{"formula": "tungsten chromium oxide (WCrO6)", "sg": "P4/nmm, tetragonal", "xc": "PET-MAD-S 1.6 (machine-learned potential)", "shear modulus (Hill average) [GPa]": 46.20, "Young's modulus (Hill average) [GPa]": 109.4, "elastic constant C11 [GPa]": 262.2, "elastic constant C12 [GPa]": 101.1, "elastic constant C13 [GPa]": 36.16, "elastic constant C33 [GPa]": 18.91}
{"formula": "lead tin selenide (PbSnSe2)", "sg": "R-3m, rhombohedral", "xc": "GGA-PBEsol", "shear modulus (Hill average) [GPa]": 31.58, "Young's modulus (Hill average) [GPa]": 79.45, "elastic constant C11 [GPa]": 94.74, "elastic constant C12 [GPa]": 26.45, "elastic constant C13 [GPa]": 42.59, "elastic constant C33 [GPa]": 79.71}
{"formula": "strontium lead tin oxide (SrPbSn2O6)", "sg": "P4/mmm, tetragonal", "xc": "MACE-MPA-0 (machine-learned potential)", "shear modulus (Hill average) [GPa]": 81.78, "Young's modulus (Hill average) [GPa]": 205.5, "elastic constant C11 [GPa]": 260.8, "elastic constant C12 [GPa]": 80.31, "elastic constant C13 [GPa]": 80.13, "elastic constant C33 [GPa]": 262.9}
{"formula": "barium niobium oxide (Ba2Nb2O7)", "sg": "Cmc21, orthorhombic", "xc": "SevenNet-l3i5 (machine-learned potential)", "shear modulus (Hill average) [GPa]": 26.07, "Young's modulus (Hill average) [GPa]": 65.75, "Poisson's ratio (Hill average)": 0.261, "longitudinal speed of sound in a polycrystal [km/s]": 3.858, "transverse speed of sound in a polycrystal [km/s]": 2.194, "elastic Debye temperature [K]": 288.4}
{"formula": "indium gold antimonide (In2AuSb3)", "sg": "Imm2, orthorhombic", "xc": "PET-OMat-S (machine-learned potential)", "shear modulus (Hill average) [GPa]": 4.06, "Young's modulus (Hill average) [GPa]": 11.77, "Poisson's ratio (Hill average)": 0.451, "longitudinal speed of sound in a polycrystal [km/s]": 2.671, "transverse speed of sound in a polycrystal [km/s]": 0.797, "elastic Debye temperature [K]": 83.19}
{"formula": "AgLiTa2O6", "sg": "R3", "xc": "MACE-MPA-0 (machine-learned potential)", "shear modulus (Hill average) [GPa]": 64.77, "Young's modulus (Hill average) [GPa]": 163.0, "elastic constant C11 [GPa]": 208.7, "elastic constant C12 [GPa]": 61.04, "elastic constant C13 [GPa]": 68.91, "elastic constant C33 [GPa]": 197.0}
{"formula": "Ge", "xc": "GGA-PBE", "shear modulus (Hill average) [GPa]": 44.22, "Young's modulus (Hill average) [GPa]": 106.3, "elastic constant C11 [GPa]": 104.1, "elastic constant C12 [GPa]": 37.31, "elastic constant C44 [GPa]": 53.39, "Poisson's ratio (Hill average)": 0.202, "observed": "shear modulus = 53 GPa, Young's modulus = 131.9 GPa (298 K), C11 = 128.4 GPa (single crystal, 298 K, adiabatic), C12 = 48 GPa (cubic, single crystal, 298 K), C44 = 67.1 GPa (diamond structure), Poisson's ratio = 0.207 (isotropic average of measured elastic constants)"}
{"formula": "In3PSb2", "sg": "Cmcm, orthorhombic", "xc": "MACE-MPA-0 (machine-learned potential)", "shear modulus (Hill average) [GPa]": 16.63, "Young's modulus (Hill average) [GPa]": 43.93, "Poisson's ratio (Hill average)": 0.321, "longitudinal speed of sound in a polycrystal [km/s]": 3.117, "transverse speed of sound in a polycrystal [km/s]": 1.601, "elastic Debye temperature [K]": 179.3}
{"formula": "HgZn3S2Te2", "sg": "P3m1, trigonal", "xc": "PET-OMAD-S (machine-learned potential)", "shear modulus (Hill average) [GPa]": 19.49, "Young's modulus (Hill average) [GPa]": 52.04, "elastic constant C11 [GPa]": 73.25, "elastic constant C12 [GPa]": 38.83, "elastic constant C13 [GPa]": 36.13, "elastic constant C33 [GPa]": 112.4}
{"formula": "strontium calcium oxide (SrCaO2)", "sg": "P4/mmm, tetragonal", "xc": "PET-OMat-S (machine-learned potential)", "shear modulus (Hill average) [GPa]": 62.44, "Young's modulus (Hill average) [GPa]": 152.9, "elastic constant C11 [GPa]": 174.2, "elastic constant C12 [GPa]": 52.36, "elastic constant C13 [GPa]": 49.85, "elastic constant C33 [GPa]": 179.0}
{"formula": "KLiTa2O6", "sg": "R3", "xc": "SevenNet-l3i5 (machine-learned potential)", "shear modulus (Hill average) [GPa]": 24.37, "Young's modulus (Hill average) [GPa]": 63.42, "elastic constant C11 [GPa]": 181.7, "elastic constant C12 [GPa]": 90.71, "elastic constant C13 [GPa]": 14.09, "elastic constant C33 [GPa]": 39.63}
{"formula": "Ge5SnN8", "sg": "I-4", "xc": "PET-MAD-S 1.6 (machine-learned potential)", "shear modulus (Hill average) [GPa]": 93.90, "Young's modulus (Hill average) [GPa]": 241.3, "elastic constant C11 [GPa]": 262.6, "elastic constant C12 [GPa]": 152.7, "elastic constant C13 [GPa]": 151.7, "elastic constant C33 [GPa]": 249.0}
{"formula": "h-BN", "sg": "P63/mmc, hexagonal", "xc": "GFN1-xTB (tight binding)", "shear modulus (Hill average) [GPa]": 79.69, "Young's modulus (Hill average) [GPa]": 197.6, "elastic constant C11 [GPa]": 843.6, "elastic constant C12 [GPa]": 240.0, "elastic constant C13 [GPa]": 1.30, "observed": "Young's modulus = 84 GPa (hexagonal, ceramic), C11 = 788 GPa (hexagonal layered, Brillouin scattering), C12 = 169 GPa (single crystal, 300 K); BN (zincblende, F-43m): shear modulus = 399 GPa (single crystal, Brillouin scattering)"}
{"formula": "Ca2TiPbO6", "sg": "P4/mmm", "xc": "MACE-MPA-0 (machine-learned potential)", "shear modulus (Hill average) [GPa]": 66.89, "Young's modulus (Hill average) [GPa]": 174.1, "elastic constant C11 [GPa]": 243.3, "elastic constant C12 [GPa]": 119.0, "elastic constant C13 [GPa]": 81.74, "elastic constant C33 [GPa]": 265.4}
{"formula": "GeO2", "sg": "R32, rhombohedral", "xc": "PET-OMat-S (machine-learned potential)", "shear modulus (Hill average) [GPa]": 15.03, "Young's modulus (Hill average) [GPa]": 40.43, "elastic constant C11 [GPa]": 49.94, "elastic constant C12 [GPa]": 23.44, "elastic constant C13 [GPa]": 39.85, "elastic constant C33 [GPa]": 146.9, "observed": "GeO2 (amorphous, vitreous): shear modulus = 18.1 GPa (298 K), Young's modulus = 43.3 GPa (298 K)"}
{"formula": "gallium aluminum phosphide (GaAlP2)", "sg": "P-4m2, tetragonal", "xc": "MACE-MPA-0+D3(BJ) (machine-learned potential)", "shear modulus (Hill average) [GPa]": 42.24, "Young's modulus (Hill average) [GPa]": 110.0, "elastic constant C11 [GPa]": 161.2, "elastic constant C12 [GPa]": 43.06, "elastic constant C13 [GPa]": 75.24, "elastic constant C33 [GPa]": 127.7}
{"formula": "tetragonal ZrO2", "xc": "rigid-ion Morse (force field)", "remark": "doubtful", "shear modulus (Hill average) [GPa]": 161.8, "Young's modulus (Hill average) [GPa]": 412.1, "elastic constant C11 [GPa]": 673.0, "elastic constant C12 [GPa]": 118.1, "elastic constant C44 [GPa]": 111.0, "Poisson's ratio (Hill average)": 0.273, "observed": "Young's modulus = 210 GPa (tetragonal, ceramic, Y2O3-stabilised (Y-TZP)), Poisson's ratio = 0.31 (298 K, partially stabilised with 3 mol% Y2O3); ZrO2 (monoclinic, P21/c): shear modulus = 96.3 GPa (polycrystal, 298 K)"}
{"formula": "C", "sg": "Fd-3m, cubic", "xc": "revTPSS", "shear modulus (Hill average) [GPa]": 520.3, "Young's modulus (Hill average) [GPa]": 1120, "elastic constant C11 [GPa]": 1052, "elastic constant C12 [GPa]": 135.7, "elastic constant C44 [GPa]": 566.5, "observed": "shear modulus = 535.7 GPa (diamond, isotropic polycrystal average), Young's modulus = 1000 GPa (diamond), C11 = 1079.2 GPa (diamond, single crystal, isotopically enriched, 99.2% 13C, Brillouin scattering), C12 = 125 GPa (diamond, single crystal, 298 K, adiabatic), C44 = 577.6 GPa (diamond, single crystal, 13C isotope (99.2%))"}
{"formula": "zirconium niobium silicide (ZrNbSi4)", "sg": "F222, orthorhombic", "xc": "PET-OMat-S (machine-learned potential)", "shear modulus (Hill average) [GPa]": 110.4, "Young's modulus (Hill average) [GPa]": 263.4}
{"formula": "PdNi2", "sg": "P-3m1", "xc": "EAM (force field)", "shear modulus (Hill average) [GPa]": 53.39, "Young's modulus (Hill average) [GPa]": 142.6, "elastic constant C11 [GPa]": 233.3, "elastic constant C12 [GPa]": 108.5, "elastic constant C13 [GPa]": 92.11, "elastic constant C33 [GPa]": 248.5}
{"formula": "NbNi3", "sg": "Pm-3m", "xc": "MACE-MPA-0 (machine-learned potential)", "shear modulus (Hill average) [GPa]": 74.85, "Young's modulus (Hill average) [GPa]": 199.6, "elastic constant C11 [GPa]": 293.9, "elastic constant C12 [GPa]": 151.8, "elastic constant C44 [GPa]": 77.50, "Poisson's ratio (Hill average)": 0.333}
{"formula": "sodium ruthenium oxide (Na4RuO4)", "sg": "I4/m, tetragonal", "xc": "MACE-MPA-0 (machine-learned potential)", "shear modulus (Hill average) [GPa]": 25.01, "Young's modulus (Hill average) [GPa]": 62.57, "elastic constant C11 [GPa]": 62.74, "elastic constant C12 [GPa]": 22.72, "elastic constant C13 [GPa]": 29.66, "elastic constant C33 [GPa]": 98.52}
{"formula": "Hg3S2Se", "sg": "P3m1, trigonal", "xc": "GGA-PBE", "remark": "doubtful", "shear modulus (Hill average) [GPa]": 14.00, "Young's modulus (Hill average) [GPa]": 38.21, "elastic constant C11 [GPa]": 66.26, "elastic constant C12 [GPa]": 42.53, "elastic constant C13 [GPa]": 31.96, "elastic constant C33 [GPa]": 78.69}
{"formula": "BAlAsSb", "sg": "R3m, rhombohedral", "xc": "SevenNet-l3i5 (machine-learned potential)", "shear modulus (Hill average) [GPa]": 30.80, "Young's modulus (Hill average) [GPa]": 80.10, "elastic constant C11 [GPa]": 107.4, "elastic constant C12 [GPa]": 40.85, "elastic constant C13 [GPa]": 44.02, "elastic constant C33 [GPa]": 132.8}